Relaxed structures from a DFT study of interstitial N in WO3 (P21/c)

They can include metastable forms and reference structures, such as a clean host or a free molecule. Learned potentials proposed many of the starting structures, and made any amorphous part.

A periodic cell (NO48W16, charge +5), relaxed in r2SCAN with forces of up to 0.21 eV/Å left:
65
Lattice="0 -10.3897 0 10.5708 0 0.0118 5.0934 -5.1948 7.7434" pbc="T T T"
O 0.909 -8.391 0.009
O 9.697 -7.005 0.018
O 3.967 -6.792 0.065
O 4.087 -1.662 0.053
O 9.324 -1.546 0.075
N 10.631 -7.639 0.536
O 2.384 -10.667 1.51
O 7.598 -5.375 1.549
O 5.033 -10.157 1.669
W 6.534 -9.125 1.682
W 1.208 -3.941 1.689
O 7.744 -10.548 1.784
O 10.354 -10.105 1.793
O 10.719 -7.538 1.83
O 2.441 -5.367 1.767
O 10.283 -5.038 1.755
O 5.017 -4.908 1.75
W 6.431 -3.836 1.759
W 3.968 -1.416 1.896
O 8.142 -7.908 2.147
O 5.46 -7.544 2.091
O 2.869 -2.793 2.123
O 8.114 -2.837 2.148
O 10.802 -2.372 2.108
W 9.173 -11.759 2.203
W 11.948 -9.395 2.203
O 2.705 -8.02 2.158
W 3.879 -6.564 2.19
W 8.929 -6.306 2.269
O 5.534 -2.284 2.34
O 3.699 -11.139 3.74
O 6.558 -9.31 3.817
O 6.626 -4.288 3.751
O 11.847 -4.134 3.837
O 9.232 -11.456 3.923
O 3.91 -6.269 3.91
O 11.899 -9.563 3.959
O 8.969 -6.003 3.985
O 4.916 -13.151 5.278
W 6.39 -3.762 5.41
W 3.81 -11.435 5.494
O 10.226 -7.951 5.503
O 7.589 -12.822 5.598
O 12.969 -12.771 5.636
W 6.658 -9.102 5.552
O 12.906 -7.632 5.641
O 7.631 -7.549 5.633
W 11.945 -3.898 5.573
O 10.272 -13.214 5.666
O 4.982 -8.01 5.664
W 11.67 -8.91 5.838
O 5.365 -10.626 5.901
O 8 -10.237 5.956
W 9.041 -6.264 6.033
O 10.588 -5.373 5.974
O 13.252 -5.076 5.984
W 9.268 -11.767 6.082
O 10.648 -10.558 6.134
W 4.018 -6.541 6.078
O 5.375 -5.302 6.055
O 13.284 -10.204 6.177
O 7.904 -4.927 6.263
O 11.762 -14.035 7.706
O 6.415 -8.891 7.707
O 11.601 -8.626 7.747

A periodic cell (NO120W40, charge +5), relaxed in r2SCAN:
161
Lattice="5.0934 -10.3897 7.7434 -10.3788 -5.1948 -7.7494 5.4774 -10.3897 -7.7316" pbc="T T T"
W -3.627 -14.382 -13.807
O -3.624 -14.578 -11.667
O -6.31 -11.395 -11.563
O -1.022 -16.563 -11.548
W -3.749 -14.21 -9.958
O 0.059 -13.214 -9.996
O 0.024 -18.383 -9.937
O -2.581 -18.02 -9.898
O -5.25 -13.199 -9.939
O -2.562 -12.819 -9.889
W 1.536 -14.185 -9.6
O -4.838 -15.806 -9.463
W -1.083 -11.576 -9.483
W -1.057 -21.98 -9.374
O -2.236 -20.616 -9.395
W -1.107 -16.81 -9.376
O 0.441 -15.799 -9.371
O -2.247 -15.412 -9.394
W -6.344 -11.602 -9.399
O -4.819 -10.593 -9.435
O -7.514 -10.227 -9.42
O -2.223 -10.226 -9.362
O 1.416 -19.092 -7.765
O -3.858 -13.955 -7.767
O 1.455 -13.879 -7.754
O -3.817 -8.76 -7.777
O -1.089 -22.412 -7.676
O -1.158 -17.206 -7.664
O -1.051 -12.118 -7.725
O -6.391 -12.018 -7.693
O 4.23 -12.015 -7.691
O -6.364 -6.801 -7.67
O 2.444 -20.939 -6.068
O 2.583 -15.806 -6.135
W -3.97 -14.264 -6.053
O -2.671 -10.605 -6.137
O 2.652 -10.627 -6.091
O -0.033 -10.204 -6.112
W -3.841 -9.175 -6.075
W 1.51 -9.223 -6.098
O -7.895 -5.354 -6.053
O -0.138 -20.507 -6.021
W 1.224 -19.322 -6.041
O -2.756 -15.751 -6.048
O 5.198 -15.402 -6.024
O -0.098 -15.344 -6.037
W 1.446 -14.447 -5.988
O -5.353 -10.197 -6.025
O 5.256 -10.194 -5.997
O -5.282 -4.944 -5.998
W -1.151 -11.831 -5.861
O 3.063 -23.503 -5.633
O 2.937 -18.396 -5.566
O -2.308 -13.187 -5.62
O 2.99 -13.214 -5.583
O -2.231 -8.083 -5.555
O -7.579 -7.995 -5.561
O 3.045 -8.041 -5.564
O 0.439 -23.137 -5.542
W -1.125 -22.205 -5.52
W 3.816 -21.867 -5.507
O -2.358 -18.384 -5.521
O 0.306 -17.844 -5.538
W 4.137 -17.033 -5.516
W -1.392 -16.876 -5.525
O -4.943 -12.759 -5.54
O 0.353 -12.78 -5.507
O 5.68 -12.783 -5.522
W 4.119 -11.802 -5.521
W -6.534 -11.706 -5.543
O -4.881 -7.58 -5.541
O 0.49 -7.629 -5.494
W -1.051 -6.713 -5.503
W -6.448 -6.605 -5.518
O 1.517 -14.728 -3.991
O -1.293 -11.208 -3.974
O 1.398 -19.775 -3.913
O 6.71 -14.628 -3.902
O -3.821 -14.55 -3.907
O 1.448 -9.464 -3.927
O -3.849 -9.431 -3.905
O 3.969 -21.656 -3.778
O 4.002 -16.573 -3.825
O -1.313 -16.498 -3.817
O -6.544 -11.359 -3.833
O 4.022 -11.415 -3.816
O -1.201 -6.237 -3.819
O -3.767 -4.402 -3.794
O -0.144 -13.215 -2.436
W 1.333 -14.266 -2.309
W 1.307 -19.374 -2.2
W 6.656 -19.38 -2.212
O 5.139 -18.384 -2.184
O -0.17 -18.349 -2.208
O 7.841 -18.025 -2.188
W -3.934 -14.194 -2.19
W 6.626 -14.222 -2.197
O -5.412 -13.162 -2.2
O 5.112 -13.211 -2.19
W -1.255 -11.52 -2.238
W -3.957 -9 -2.205
W 1.384 -9.032 -2.224
O -0.15 -8.045 -2.176
O 2.532 -7.647 -2.172
W 1.344 -3.837 -2.205
O -0.159 -2.814 -2.203
O -2.759 -18.014 -2.138
O 2.528 -18.032 -2.144
O 2.496 -12.892 -2.114
O -2.688 -12.82 -2.089
O -2.751 -7.645 -2.149
O -2.761 -2.467 -2.14
O -5.007 -15.787 -1.758
O 0.281 -10.689 -1.75
O 5.535 -21.009 -1.705
O 8.148 -20.639 -1.683
O 5.519 -15.795 -1.696
O 0.247 -15.746 -1.683
W 4.037 -11.634 -1.654
O -5.006 -10.596 -1.679
O 2.853 -10.261 -1.666
O -2.376 -10.243 -1.662
O 0.269 -5.42 -1.694
W -1.301 -16.797 -1.631
W 4.01 -16.81 -1.622
O -2.433 -15.403 -1.62
O 2.803 -15.429 -1.571
W -1.235 -6.457 -1.639
O -2.421 -5.059 -1.616
O 6.638 -19.179 -0.053
O -3.994 -13.979 -0.043
O 6.577 -14.007 -0.018
O 0.91 -13.635 0.029
O -0.883 -12.282 0.02
O 1.284 -8.825 -0.031
O 1.283 -3.59 -0.028
O 4.04 -17.261 0.073
O 4 -12.036 0.06
O -1.26 -6.861 0.067
N 0.069 -12.882 0.557
O 2.43 -15.969 1.648
O 7.697 -15.828 1.695
O 4.998 -15.435 1.712
W 6.535 -14.463 1.676
O 2.378 -10.642 1.659
O -0.307 -10.243 1.688
O 4.969 -10.197 1.75
W 1.298 -9.202 1.675
O 2.402 -5.391 1.698
W 1.196 -3.964 1.678
O 0.154 -12.764 1.833
O 2.694 -13.25 2.097
W 1.427 -14.655 2.202
O 5.406 -12.841 2.203
W 3.946 -11.808 2.184
O 2.765 -8.013 2.161
O 0.158 -7.64 2.233
O 6.515 -14.631 3.834
O 1.217 -9.457 3.82
O 3.803 -11.454 3.891
W 3.86 -11.608 6.078

A periodic cell (NO48W16, charge +2, atomic moments summing to 0.8 μB), relaxed in r2SCAN with forces of up to 0.41 eV/Å left:
65
Lattice="0 -10.3897 0 10.5708 0 0.0118 5.0934 -5.1948 7.7434" pbc="T T T"
O 6.581 -8.814 0.017
O 1.283 -3.613 0.001
O 9.484 -6.871 0.105
O 4.088 -6.763 0.11
O 6.506 -3.516 0.073
O 4.077 -1.641 0.111
O 9.358 -1.599 0.113
O 6.997 -6.187 0.336
N 7.465 -5.694 1.272
O 2.352 -10.613 1.599
O 7.69 -10.635 1.728
W 6.547 -9.229 1.726
W 1.237 -9.143 1.693
O 2.419 -5.399 1.718
O 10.245 -4.995 1.742
W 1.26 -4.02 1.704
O 10.298 -10.155 1.82
O 4.974 -10.137 1.769
W 6.357 -3.652 1.82
O 5.026 -4.9 1.876
O 2.841 -8.039 2.127
W 9.25 -11.814 2.236
W 3.759 -11.659 2.231
O 8.152 -7.999 2.158
W 3.972 -6.61 2.245
O 8.124 -2.914 2.16
O 2.806 -2.794 2.192
O 10.784 -2.389 2.249
O 5.526 -7.553 2.255
W 9.374 -6.661 2.274
O 5.482 -2.193 2.332
O 10.898 -7.57 2.433
O 6.586 -9.396 3.845
O 6.649 -4.255 3.817
O 9.111 -11.437 3.941
O 3.748 -11.307 3.935
O 11.926 -9.457 3.875
O 9.113 -6.157 3.925
O 11.824 -4.222 3.861
O 3.828 -6.237 3.95
O 4.982 -13.213 5.505
W 6.529 -3.877 5.548
O 10.238 -13.205 5.607
W 11.807 -9.057 5.577
W 6.482 -8.995 5.557
O 4.959 -8.013 5.581
O 10.269 -8.009 5.566
O 7.654 -7.624 5.631
W 11.757 -3.813 5.573
O 7.641 -12.841 5.653
O 12.943 -12.84 5.65
O 12.945 -7.654 5.673
O 5.388 -10.608 6.008
O 10.646 -10.592 6.023
O 5.377 -5.403 6.021
W 14.511 -11.674 6.122
W 9.139 -11.609 6.126
O 7.962 -10.238 6.115
W 9.195 -6.464 6.141
W 14.431 -6.416 6.134
O 10.659 -5.409 6.064
O 7.968 -5.061 6.126
O 13.25 -5.053 6.121
O 13.263 -10.285 6.181
O 6.312 -13.949 7.737

A periodic cell (NO48W16, charge +2, atomic moments summing to 0.8 μB), relaxed in r2SCAN with forces of up to 0.25 eV/Å left:
65
Lattice="0 -10.3897 0 10.5708 0 0.0118 5.0934 -5.1948 7.7434" pbc="T T T"
O 4.055 -6.847 0.031
O 9.254 -6.702 0.064
O 9.36 -1.624 0.076
O 3.922 -1.486 0.093
O 2.343 -5.569 1.615
O 7.574 -10.684 1.691
O 10.185 -10.082 1.695
W 1.115 -9.092 1.68
W 6.418 -9.139 1.696
O 4.971 -5.01 1.711
W 1.304 -4.102 1.661
W 6.5 -4.057 1.68
O 4.912 -10.157 1.768
O 7.65 -5.49 1.788
O 10.274 -4.921 1.801
O 2.062 -10.947 1.989
O 10.831 -7.499 1.998
W 9.014 -11.719 2.125
O 2.88 -8.184 2.103
O 8.14 -8.095 2.094
O 2.963 -3.008 2.075
O 8.177 -2.904 2.109
O 5.593 -2.364 2.089
O 5.525 -7.552 2.203
W 3.879 -6.674 2.163
W 9.139 -6.597 2.174
O 11.021 -2.141 2.192
W 4.003 -1.519 2.168
N 11.828 -11.721 2.939
O 9.115 -11.42 3.848
O 6.545 -9.419 3.808
O 11.707 -9.239 3.798
O 6.466 -4.162 3.786
O 11.877 -4.202 3.797
O 3.943 -11.573 3.893
O 3.789 -6.274 3.864
O 9.202 -6.348 3.905
O 10.201 -13.266 5.515
W 6.457 -9.03 5.529
W 11.739 -9.022 5.548
O 4.901 -8.071 5.546
W 6.467 -3.84 5.524
W 11.746 -3.841 5.524
O 7.588 -12.816 5.572
O 12.882 -12.845 5.649
O 7.585 -7.626 5.611
O 12.864 -7.617 5.645
O 4.911 -13.276 5.68
O 10.168 -8.074 5.722
O 13.262 -10.244 5.904
O 7.991 -5.045 5.914
O 10.674 -10.665 5.958
O 5.382 -10.649 5.99
O 7.986 -10.25 6.045
O 5.384 -5.475 5.951
O 10.667 -5.46 5.999
W 9.15 -11.638 6.054
W 14.435 -11.632 6.067
W 9.144 -6.439 6.079
W 14.434 -6.444 6.086
O 13.267 -5.058 6.072
O 6.503 -14.174 7.699
O 11.593 -14.04 7.722
O 6.378 -8.87 7.703
O 11.718 -8.937 7.702

A periodic cell (NO48W16, charge +2, atomic moments summing to 0.7 μB), relaxed in r2SCAN with forces of up to 0.34 eV/Å left:
65
Lattice="0 -10.3897 0 10.5708 0 0.0118 5.0934 -5.1948 7.7434" pbc="T T T"
O 4.048 -6.825 0.043
O 3.839 -1.662 0.035
O 9.364 -1.651 0.041
O 9.189 -6.798 0.057
O 6.644 -8.504 0.163
W 1.284 -3.959 1.514
O 7.744 -10.559 1.647
W 1.171 -9.073 1.646
O 2.456 -5.322 1.555
O 10.38 -4.968 1.611
O 5.061 -10.205 1.663
O 10.336 -10.228 1.706
O 5.051 -5.02 1.703
W 6.452 -3.869 1.663
O 2.431 -10.569 1.767
O 7.739 -5.341 1.791
W 6.544 -9.283 1.986
O 10.73 -7.564 2.036
O 2.773 -7.97 2.117
O 8.077 -2.776 2.133
O 5.433 -2.362 2.059
W 3.776 -11.75 2.211
W 9.285 -11.827 2.214
W 3.954 -6.604 2.193
W 9.101 -6.513 2.196
O 8.074 -7.974 2.348
O 5.449 -7.608 2.333
O 2.751 -2.85 2.322
O 10.798 -2.46 2.288
O 6.513 -9.58 3.845
O 11.776 -9.338 3.81
O 6.485 -4.141 3.798
O 3.946 -11.369 3.913
O 9.141 -11.4 3.908
O 3.73 -6.138 3.891
O 9.358 -6.12 3.913
N 11.753 -5.814 3.938
O 11.788 -4.633 3.949
O 7.63 -7.627 5.423
W 11.777 -9.05 5.535
O 4.948 -7.992 5.464
W 6.493 -3.837 5.519
O 10.237 -13.251 5.575
O 4.932 -13.187 5.605
O 7.619 -12.803 5.582
O 12.883 -12.831 5.575
W 6.46 -8.951 5.589
O 10.232 -7.98 5.616
O 12.912 -7.619 5.619
O 7.943 -5.069 5.95
O 10.637 -10.603 5.992
O 13.243 -10.25 5.972
O 5.318 -5.394 5.962
W 9.114 -11.597 6.078
W 14.486 -11.622 6.092
O 7.964 -10.204 6.091
W 9.191 -6.431 6.099
W 14.389 -6.399 6.088
W 11.739 -14.058 6.172
O 5.37 -10.554 6.157
O 13.2 -5.007 6.181
O 10.636 -5.348 6.306
O 6.445 -8.593 7.589
O 6.414 -14.041 7.661
O 11.697 -8.834 7.681

A periodic cell (NO48W16, charge +5), relaxed in HSE06 with forces of up to 0.60 eV/Å left:
65
Lattice="0 -10.3897 0 10.5708 0 0.0118 5.0934 -5.1948 7.7434" pbc="T T T"
O 0.862 -8.41 0.029
O 9.726 -7.021 0.018
O 6.458 -3.466 0.01
O 3.963 -6.705 0.062
O 4.119 -1.635 0.053
O 9.316 -1.465 0.073
N 10.615 -7.66 0.551
O 2.422 -10.624 1.513
O 7.617 -5.33 1.567
O 5.067 -10.185 1.696
W 6.545 -9.148 1.676
W 1.213 -3.969 1.686
O 7.777 -10.517 1.839
O 10.394 -10.131 1.847
O 10.681 -7.578 1.81
O 2.458 -5.343 1.833
O 10.305 -5.09 1.779
O 5.031 -4.927 1.807
W 6.414 -3.837 1.759
W 3.961 -1.423 1.884
O 5.429 -7.574 2.044
O 2.67 -7.988 2.095
O 8.123 -7.869 2.099
O 2.838 -2.764 2.083
O 8.076 -2.799 2.104
O 10.765 -2.414 2.056
W 9.183 -11.776 2.205
W 11.964 -9.385 2.21
W 3.89 -6.582 2.192
W 8.916 -6.292 2.274
O 5.496 -2.312 2.346
O 3.671 -11.165 3.73
O 6.549 -9.233 3.817
O 6.662 -4.241 3.759
O 11.81 -4.081 3.841
O 9.245 -11.527 3.919
O 3.916 -6.35 3.908
O 11.949 -9.506 3.958
O 8.93 -6.034 3.984
O 4.964 -13.105 5.262
W 6.397 -3.749 5.41
W 3.801 -11.436 5.473
W 6.659 -9.097 5.544
O 10.279 -7.909 5.501
O 13.017 -12.816 5.648
W 11.945 -3.894 5.566
O 10.309 -13.176 5.731
O 7.622 -12.86 5.654
O 5.03 -7.965 5.728
O 12.95 -7.677 5.708
O 7.676 -7.591 5.68
W 11.675 -8.907 5.841
O 5.32 -10.576 5.854
O 7.963 -10.276 5.891
O 10.546 -5.334 5.943
O 13.218 -5.112 5.918
W 9.037 -6.259 6.037
O 5.338 -5.255 6.016
W 9.27 -11.754 6.087
O 10.616 -10.518 6.08
W 4.022 -6.525 6.087
O 13.246 -10.26 6.17
O 7.87 -4.969 6.256
O 11.788 -14.094 7.711
O 6.433 -8.967 7.717

A periodic cell (NO48W16, charge +3), relaxed in HSE06 with forces of up to 0.37 eV/Å left:
65
Lattice="0 -10.3897 0 10.5708 0 0.0118 5.0934 -5.1948 7.7434" pbc="T T T"
O 9.16 -6.79 0.045
O 3.915 -1.551 0.004
O 9.307 -1.5 0.045
O 4.121 -6.749 0.057
O 6.109 -8.952 0.189
N 5.051 -9.549 0.365
O 5.029 -10.003 1.554
W 1.105 -9.007 1.65
O 2.435 -5.366 1.643
O 10.326 -4.906 1.628
O 7.658 -10.54 1.715
W 1.337 -4 1.732
W 6.391 -3.779 1.663
O 2.424 -10.543 1.761
O 10.299 -10.163 1.776
O 7.695 -5.357 1.788
O 5.036 -4.976 1.788
O 2.822 -7.964 2.035
O 10.758 -7.486 2.007
O 5.434 -2.254 1.967
W 9.167 -6.292 2.129
O 8.062 -2.777 2.052
W 9.255 -11.816 2.196
W 3.72 -11.712 2.159
W 3.999 -6.627 2.197
O 10.763 -2.389 2.192
W 6.843 -9.098 2.324
O 8.209 -8.002 2.293
O 5.539 -7.629 2.307
O 2.787 -2.83 2.266
O 11.772 -4.248 3.742
O 3.964 -11.357 3.838
O 11.81 -9.259 3.787
O 6.497 -4.035 3.788
O 9.089 -11.451 3.892
O 3.779 -6.238 3.879
O 9.243 -6.16 3.852
O 6.535 -9.556 3.995
W 11.691 -3.801 5.434
W 11.867 -9.099 5.519
O 7.602 -7.651 5.536
W 6.585 -3.897 5.523
O 4.941 -13.151 5.628
O 10.211 -13.209 5.556
O 12.861 -12.855 5.57
O 4.936 -7.959 5.621
O 10.21 -8.015 5.621
O 7.63 -12.827 5.664
O 12.893 -7.61 5.652
O 10.585 -10.568 5.906
O 13.198 -10.287 5.891
W 6.399 -8.917 5.872
O 5.233 -5.326 5.903
O 7.896 -5.113 5.867
W 9.234 -6.542 6.02
O 10.617 -5.397 5.951
W 14.501 -11.725 6.08
W 9.101 -11.567 6.091
O 7.902 -10.237 6.138
W 14.316 -6.318 6.093
O 13.109 -4.978 6.142
O 5.279 -10.526 6.164
O 6.37 -14.088 7.669
O 11.653 -8.889 7.682
O 6.477 -8.645 7.743

A periodic cell (NO48W16, charge +2, net moment 1 μB), relaxed in HSE06 with forces of up to 0.18 eV/Å left:
65
Lattice="0 -10.3897 0 10.5708 0 0.0118 5.0934 -5.1948 7.7434" pbc="T T T"
O 9.247 -6.685 0.084
O 3.961 -1.475 0.086
O 3.931 -6.947 0.163
O 10.359 -10.277 1.489
O 7.8 -10.525 1.595
O 5.061 -5.069 1.618
W 9.205 -1.517 1.565
W 1.201 -9.163 1.652
W 6.56 -9.187 1.667
O 2.466 -5.325 1.684
W 1.265 -3.992 1.667
W 6.477 -3.972 1.669
O 5.105 -10.231 1.824
O 10.358 -5.024 1.814
O 2.482 -10.469 1.854
O 7.758 -5.283 1.856
O 7.988 -7.915 2.109
O 10.68 -7.648 2.103
O 2.71 -2.728 2.124
O 5.404 -2.439 2.095
O 10.668 -2.371 2.141
W 3.887 -11.757 2.231
W 3.918 -6.631 2.157
W 9.174 -6.545 2.231
O 8.022 -2.693 2.154
O 2.709 -7.906 2.295
O 5.391 -7.63 2.255
O 9.162 -10.933 3.817
N 9.189 -9.785 3.822
O 6.417 -4.151 3.842
O 6.632 -9.403 3.862
O 11.6 -9.427 3.858
O 3.87 -6.03 3.895
O 11.801 -4.125 3.854
O 3.906 -11.518 3.952
O 9.19 -6.321 3.953
O 4.966 -7.935 5.433
O 12.918 -7.658 5.429
O 10.187 -13.074 5.5
O 7.681 -12.788 5.47
W 6.61 -3.84 5.539
W 11.658 -3.747 5.542
W 11.86 -9.082 5.562
W 6.422 -8.978 5.551
O 4.993 -13.187 5.749
O 12.911 -12.861 5.679
O 7.647 -7.668 5.684
W 3.828 -6.297 5.741
O 10.27 -7.982 5.776
O 13.172 -10.298 5.931
O 7.897 -5.075 5.932
O 5.276 -10.523 6.012
O 10.56 -5.309 6.017
W 14.501 -11.716 6.106
O 10.527 -10.578 6.143
W 9.213 -6.517 6.106
O 5.274 -5.343 6.058
O 13.155 -5.076 6.06
W 9.09 -11.615 6.245
O 7.871 -10.314 6.157
O 14.302 -7.051 7.583
O 6.558 -13.985 7.721
O 11.564 -13.979 7.722
O 6.309 -8.813 7.708
O 11.787 -8.847 7.712

A periodic cell (NO48W16, net moment 1 μB), relaxed in HSE06 with forces of up to 0.44 eV/Å left:
65
Lattice="0 -10.3897 0 10.5708 0 0.0118 5.0934 -5.1948 7.7434" pbc="T T T"
O 4.004 -6.796 0.023
O 4.111 -1.553 0.033
O 9.29 -1.596 0.028
O 9.37 -6.713 0.083
O 2.448 -10.666 1.647
W 1.267 -9.308 1.623
W 6.474 -4.008 1.646
O 7.719 -10.58 1.689
O 10.296 -10.223 1.749
W 6.747 -9.056 1.676
O 2.389 -5.405 1.654
O 7.669 -5.385 1.659
O 4.995 -5.044 1.748
W 1.427 -3.877 1.655
O 5.088 -10.191 1.836
O 10.267 -4.855 1.777
O 8.095 -7.926 2.038
O 2.808 -2.78 2.044
O 2.74 -8.046 2.058
O 8.027 -2.821 2.087
W 9.188 -11.838 2.193
W 4.075 -11.633 2.194
O 5.409 -7.631 2.151
N 10.754 -7.617 2.243
W 3.896 -6.65 2.171
O 5.443 -2.448 2.183
O 10.725 -2.388 2.155
W 9.271 -6.289 2.269
O 11.102 -6.808 3.146
O 11.828 -9.434 3.816
O 6.603 -9.319 3.818
O 6.524 -4.206 3.824
O 11.87 -4.117 3.814
O 9.092 -11.475 3.898
O 3.846 -11.428 3.904
O 3.784 -6.291 3.872
O 8.815 -6.147 3.955
W 6.441 -9.016 5.527
W 11.699 -9.032 5.514
O 4.937 -8.005 5.54
O 10.214 -7.992 5.52
W 6.429 -3.836 5.523
W 11.74 -3.815 5.524
O 4.943 -13.186 5.574
O 10.239 -13.188 5.56
O 7.623 -12.875 5.616
O 12.9 -7.695 5.628
O 12.934 -12.858 5.681
O 7.622 -7.664 5.705
O 5.29 -5.406 5.945
O 10.58 -5.375 5.896
O 5.332 -10.576 5.957
O 10.592 -10.595 5.97
O 7.915 -10.282 6.025
O 13.179 -5.102 6.022
W 9.105 -11.632 6.058
W 14.41 -11.607 6.116
O 13.195 -10.278 6.059
W 9.097 -6.403 6.07
W 14.385 -6.447 6.062
O 7.882 -5.064 6.127
O 6.303 -14.065 7.684
O 11.664 -14.04 7.697
O 11.579 -8.85 7.683
O 6.38 -8.821 7.683

A periodic cell (NO48W16, charge -1), relaxed in HSE06 with forces of up to 0.40 eV/Å left:
65
Lattice="0 -10.3897 0 10.5708 0 0.0118 5.0934 -5.1948 7.7434" pbc="T T T"
O 1.247 -8.638 0.048
O 4.084 -6.758 0.007
O 9.272 -1.603 0.023
O 9.164 -6.755 0.056
W 6.511 -9.251 1.636
W 6.533 -3.76 1.647
O 2.389 -10.554 1.692
O 7.739 -10.562 1.722
O 10.406 -10.287 1.742
O 5.01 -10.223 1.719
O 2.532 -5.378 1.692
O 7.633 -5.266 1.671
O 5.081 -4.986 1.747
W 1.255 -4.111 1.654
W 1.347 -8.945 1.754
O 10.36 -5.16 1.75
O 3.1 -8.086 1.995
O 7.977 -7.99 2.137
O 5.596 -7.58 2.126
O 2.667 -2.782 2.141
O 7.975 -2.7 2.099
O 10.653 -2.554 2.133
O 5.315 -2.389 2.135
W 3.744 -11.731 2.188
W 9.352 -11.688 2.169
W 4.1 -6.555 2.173
W 8.95 -6.516 2.243
N 10.437 -7.724 2.374
O 11.643 -7.231 2.594
O 6.483 -9.427 3.829
O 11.803 -4.245 3.825
O 3.761 -11.397 3.899
O 9.217 -11.438 3.896
O 11.838 -9.433 3.867
O 3.949 -6.276 3.895
O 6.476 -4.105 3.869
O 8.932 -6.062 3.964
W 6.556 -9.146 5.545
W 11.69 -8.954 5.541
O 10.194 -7.939 5.496
W 11.849 -3.942 5.54
O 4.89 -13.158 5.618
O 10.245 -13.21 5.592
O 7.615 -12.816 5.63
O 12.874 -12.846 5.587
O 4.958 -8.022 5.628
O 7.585 -7.662 5.591
O 12.904 -7.626 5.581
W 6.406 -3.759 5.563
W 9.244 -11.733 6.03
O 5.263 -10.583 6.005
O 10.589 -10.537 6.005
O 7.921 -10.298 5.962
W 9.034 -6.368 6.044
O 10.539 -5.367 5.992
O 5.292 -5.349 6.047
O 13.204 -5.103 5.963
W 14.327 -11.584 6.105
O 13.151 -10.221 6.078
W 14.516 -6.547 6.051
O 7.827 -5.018 6.134
O 11.675 -14.096 7.668
O 6.385 -8.926 7.691
O 11.598 -8.694 7.662
O 9.024 -6.786 7.744

A periodic cell (NO48W16, charge +1, net moment 2 μB), relaxed in HSE06 with forces of up to 0.53 eV/Å left:
65
Lattice="0 -10.3897 0 10.5708 0 0.0118 5.0934 -5.1948 7.7434" pbc="T T T"
O 4.044 -6.76 0.034
O 4.09 -1.565 0.023
O 9.33 -1.528 0.04
O 9.409 -6.794 0.086
O 2.368 -10.654 1.579
W 1.373 -9.15 1.642
O 7.55 -5.395 1.599
O 7.669 -10.632 1.698
W 6.655 -9.154 1.666
O 2.394 -5.428 1.663
W 1.363 -3.966 1.652
W 6.511 -3.755 1.676
O 5.008 -10.195 1.838
O 10.297 -10.139 1.847
O 5.006 -4.986 1.817
O 10.261 -4.993 1.807
O 2.808 -8.048 1.985
O 8.101 -8 1.997
O 2.749 -2.781 2.019
O 8.021 -2.79 2.021
O 5.453 -7.622 2.143
W 8.996 -6.315 2.11
O 10.686 -2.43 2.138
W 9.31 -11.685 2.179
W 3.909 -11.636 2.188
W 4.035 -6.518 2.16
O 5.372 -2.394 2.217
N 10.921 -7.451 2.483
O 11.446 -6.887 3.397
O 11.908 -9.456 3.836
O 6.573 -9.348 3.806
O 8.916 -6.193 3.84
O 6.572 -4.173 3.803
O 11.85 -4.123 3.802
O 9.108 -11.477 3.893
O 3.72 -11.415 3.894
O 3.814 -6.31 3.872
O 4.94 -13.186 5.512
W 11.716 -9.05 5.523
W 6.443 -9.035 5.515
O 10.221 -8.015 5.504
W 6.431 -3.837 5.505
W 11.726 -3.838 5.514
O 10.232 -13.201 5.567
O 4.948 -8.011 5.56
O 7.627 -12.885 5.656
O 12.922 -12.885 5.702
O 7.627 -7.684 5.666
O 12.924 -7.721 5.68
O 5.306 -10.603 5.923
O 5.302 -5.395 5.923
O 10.581 -5.404 5.882
O 10.6 -10.599 5.966
O 7.908 -10.297 6.015
O 13.178 -5.119 5.993
W 9.114 -11.639 6.065
W 14.404 -11.636 6.109
O 13.189 -10.309 6.132
W 9.105 -6.436 6.062
W 14.399 -6.446 6.062
O 7.891 -5.095 6.069
O 11.619 -14.112 7.694
O 6.253 -14.008 7.7
O 6.335 -8.893 7.683
O 11.53 -8.776 7.701

A periodic cell (NO48W16, charge +1), relaxed in HSE06 with forces of up to 0.24 eV/Å left:
65
Lattice="0 -10.3897 0 10.5708 0 0.0118 5.0934 -5.1948 7.7434" pbc="T T T"
O 4.038 -6.754 0.036
O 4.112 -1.572 0.024
O 9.342 -1.507 0.043
O 9.41 -6.779 0.095
O 2.363 -10.724 1.587
W 1.399 -9.182 1.622
O 7.496 -5.41 1.554
O 7.679 -10.619 1.705
W 6.68 -9.122 1.674
O 2.36 -5.457 1.695
W 1.396 -3.937 1.667
W 6.538 -3.759 1.655
O 5.024 -10.203 1.845
O 4.979 -4.986 1.821
O 10.248 -4.993 1.832
O 10.301 -10.131 1.859
O 2.767 -8.055 1.963
O 8.087 -7.979 2.006
O 2.771 -2.814 2.018
O 8.028 -2.788 2
O 5.414 -7.641 2.143
W 9 -6.267 2.127
O 10.683 -2.433 2.135
W 9.314 -11.668 2.174
W 3.948 -11.619 2.196
W 4.029 -6.487 2.161
O 5.361 -2.432 2.229
N 10.834 -7.481 2.496
O 11.398 -6.925 3.369
O 11.923 -9.452 3.822
O 6.576 -9.341 3.809
O 6.588 -4.181 3.795
O 11.846 -4.112 3.805
O 9.103 -11.481 3.89
O 3.733 -11.415 3.9
O 3.806 -6.315 3.879
O 8.873 -6.177 3.853
O 4.954 -13.178 5.508
W 6.445 -9.039 5.521
W 11.728 -9.05 5.507
O 10.261 -7.976 5.46
W 6.436 -3.837 5.494
W 11.727 -3.837 5.52
O 10.245 -13.184 5.572
O 7.643 -12.893 5.645
O 4.968 -7.998 5.567
O 12.938 -12.895 5.711
O 7.651 -7.702 5.683
O 12.956 -7.739 5.693
O 5.303 -10.595 5.928
O 5.301 -5.387 5.905
O 10.573 -5.386 5.882
O 10.589 -10.577 5.958
O 7.899 -10.308 6.016
O 13.17 -5.125 5.993
W 9.114 -11.635 6.065
W 14.406 -11.639 6.116
O 13.182 -10.32 6.124
W 9.104 -6.434 6.065
W 14.399 -6.441 6.06
O 7.887 -5.099 6.084
O 11.623 -14.103 7.7
O 6.258 -14.023 7.686
O 6.342 -8.904 7.694
O 11.515 -8.755 7.687
